1. AgGaSe₂ (P-4m2): PBEsol mean atomic volume 24.3 Å3/atom [observed: AgGaSe2 (I-42d): volume 24.42 Å³/atom (diffraction)]
2. CaCrF₆ (R-3m): HSE06 (remark: doubtful: the run may have ended in a false, metastable or unconverged electronic or spin state) calculated bandgap 0.00 eV
3. MnSbS2Br (C2/m): MACE-MPA-0 (machine-learned potential) mean atomic volume 24.3 Å3/atom [observed: volume 23.38 Å³/atom (diffraction)]
4. Mo₂S₈TaTi (P-6m2), ε_[1-100] = +1.6%, uniaxial: r2SCAN+D3(BJ) mean strain normal to the load axis -0.324 %
5. AlGa₂NiRu₂Ti₃ (Amm2): PBEsol formation energy from the elements -0.58 eV/atom
6. Se₃Te₃TiZr₂ (P3m1): r2SCAN+rVV10 density of states within about 0.2 eV of the Fermi energy 0.336 states/eV per atom
7. Sc₅SiTe₄ (I4/m), ε_biax = +4.5% in the (001) plane: PET-OMAD-S (machine-learned potential) mean atomic volume 25.4 Å3/atom
8. Pt2Ag3 (R-3m): EAM (force field) (remark: without LO-TO splitting) maximum zone-center phonon frequency (no LO-TO splitting) 179 cm^-1
9. ordered Cd₀.₂₅Hg₀.₅Zn₀.₂₅Te (R3m): PET-MAD-S 1.6 (machine-learned potential) compression modulus 41 GPa
10. STe₂Zn₃ (C222), ε_biax = -0.75% in the (001) plane: HSE06 calculated smallest valence-to-conduction band gap at the same k-point 1.246 eV, ΔE vs. the undeformed cell 1.018 meV/atom, average in-plane normal stress (+ tensile, − compressive) -0.778 GPa
11. C₂Ca (P-1): HSE03 calculated bandgap 2.32 eV
12. Cr₃Mo₅ (Im-3m): SevenNet-l3i5 (machine-learned potential) lowest optical phonon frequency at Γ (imaginary shown as negative) 60.34 cm^-1